crystal  symmetry  case  method  remark  result  measured
HfSn3O8  Pmmm, #47  vanadium atom occupying a Sn lattice site (site 2 of 3), 1 in 6  PBE  -  total magnetization of the cell 1 μ_B; largest local magnetic moment (spin contribution) 1.114 μ_B  -
SnPt2S3Se3  Cm, #8  -  MACE-MPA-0+D3(BJ) (machine-learned potential)  without LO-TO splitting  highest optical phonon frequency at Γ 326 cm^-1  -
HfO2 (100) surface  P42/nmc, #137  3.6 Å film  HSE06@PBE  -  calculated E_gap 5.65 eV  bulk HfO2 (monoclinic, P21/c): band gap 5.7 eV
GeSb2Se2Te2  R3m, #160  neutral Te-site vacancy (V(Te)) (6-fold site), 28-atom cell  rVV10  -  avg. 1NN radial relaxation around the defect (+ outward, − inward) -0.153 Å; largest displacement magnitude among host-lattice atoms 0.514 Å  -
NiAs-type SnCu (10-10) surface  P63/mmc, #194  14.1 Å film  LDA  -  density of states N(E) averaged over approximately EF ± 0.2 eV 0.419 states/eV per atom  -
Sn2SO3  R-3m, #166  neutral Sn interstitial (Sn(i)), 24-atom cell, from the pure elements  SCAN  doubtful: it includes the strain energy of another functional's geometry  defect formation energy 1.60 eV  -
hcp Co (0001) surface  -  8.0 Å film  PBE  -  density of states N(E) averaged over approximately EF ± 0.2 eV 0.746 states/eV per atom; DOS spin polarization near EF -60.12 %; largest local magnetic moment (spin contribution) 1.820 μ_B  -
NaMoO2  R-3m  (11-20) surface, 8.5 Å film  WC  -  WF 2.42 eV  -
Janus SnSSe  P3m1, #156  2D slab, 2 layers  r²SCAN+rVV10  -  calculated E_gap 1.13 eV  SnSSe (alloy, P-3m1): band gap 1.59 eV (nanostructure, diffuse reflectance)
Al2Cu (0001) surface  P-3m1, #164  18.7 Å film  PET-MAD-S 1.6 (machine-learned potential)  -  γ_surf 1.03 J/m²  -
CuCrO2  C2/m, #12  neutral Cr on the Cu site (Cr(Cu)), 32-atom cell  LAK  -  total magnetization of the cell 5 μ_B; largest local magnetic moment (spin contribution) 3.963 μ_B  -
AlBN2  P3m1  neutral B-on-N antisite (next to 1 Al and 3 B), 36-atom cell, from the pure elements  PBE+D3(BJ)  doubtful: it includes the strain energy of another functional's geometry  defect formation energy 5.26 eV  -